Calculated properties

Task: estimate the DFT-PBEsol result for LaH2F in P6/mmm (-0.8% uniaxial strain along [11-20]) (remark: without LO-TO splitting).
Answer: top zone-centre optical mode 1140 cm⁻¹

Q: What does DFT-PBE give for Au2AgSn2 in I41/amd?
A: The mean atomic volume is 23.2 Å³ per atom.

Task: estimate the DFT (LDA) result for CdSc2PbO6 in P-6m2 (remark: doubtful: it includes the strain energy of another functional's geometry).
Answer: E_form -2.28 eV per atom

Q: What does DFT-PBEsol give for rhombohedral AgAuI₂ in R3m, no. 160?
A: The E_form is -0.19 eV per atom.

Q: What does HSE06@PBE give for orthorhombic BC₂N in Pmm2, no. 25 (uniaxial strain ∥ [010]: +3%)?
A: The calculated direct band gap is 2.701 eV.

Task: estimate the DFT-PBEsol result for Sc3Zn2CdGa3O12 in Cm (-1% uniaxial strain along [010]).
Answer: lattice constant a 5.745 Å, b lattice parameter 9.805 Å, unit-cell edge length c 8.819 Å, mass density 5.340 g/cm³, ⟨dNN⟩ 1.976 Å and shortest Zn–X distance (X in the first shell) 1.940 Å

Q: What does TPSS give for CSi3 in P3m1 (-0.5% uniaxial strain along [0001])?
A: The DOS near EF (about ±0.2 eV) is 0.216 states/eV per atom, the ⟨vF⟩ is 5.027 10⁵ m/s, the strain energy is 0.316 meV atom⁻¹ and the axial stress under uniaxial loading (tensile positive) is -1.435 GPa.

Task: estimate the SevenNet-l3i5 (machine-learned potential) result for tetragonal lithium niobate (LiNbO₃) in P4/mbm, no. 127.
Answer: E_form -2.37 eV per atom
Experimentally, LiNbO3 (rhombohedral, R3c) has a formation enthalpy of -1342 kJ/mol (powder, 298 K, oxide melt solution calorimetry with thermochemical cycle).

Q: What does DFT (LDA) give for monoclinic Hg₆S₂SeTe₃ in Cm, no. 8 (+1% (001) biaxial strain)?
A: The lattice constant a is 16.33 Å, the b lattice parameter is 4.419 Å, the unit-cell edge length c is 10.29 Å, the mass density is 8.041 g/cm³, the ⟨dNN⟩ is 2.623 Å and the shortest Se–X distance (X in the first shell) is 2.637 Å.

Q: What does MACE-MPA-0 (machine-learned potential) give for CsLiBi2O6 in R3?
A: The E_form is -1.16 eV per atom.

Q: What does SevenNet-0 (machine-learned potential) give for MgCoO3 in R-3?
A: The bulk elastic modulus is 120 GPa.

Task: estimate the DFT-PBE result for InAlSb2 in P3m1.
Answer: mean atomic volume 33.2 Å³ per atom

Q: What does PBEsol+D3(BJ) give for AlBN2 in P3m1?
A: The hole effective mass (harmonic mean over directions) is 0.847 m0.

Task: estimate the HSE06+D3(BJ) result for PbFCl-type zirconium oxysulfide.
Answer: calculated direct band gap 1.627 eV

Q: What does TPSS give for rhombohedral ordered Sn₀.₇₅Si₀.₂₅ in R3m, no. 160?
A: The DOS near EF (about ±0.2 eV) is 0.064 states/eV per atom.

Q: What does DFT-PBE give for monoclinic AlFe₃Mo₃Ge in Pm, no. 6 (+0.8% (010) biaxial strain)?
A: The lattice constant a is 5.408 Å, the b lattice parameter is 4.384 Å, the unit-cell edge length c is 5.460 Å, the mass density is 8.173 g/cm³, the ⟨dNN⟩ is 2.601 Å and the shortest Fe–X distance (X in the first shell) is 2.541 Å.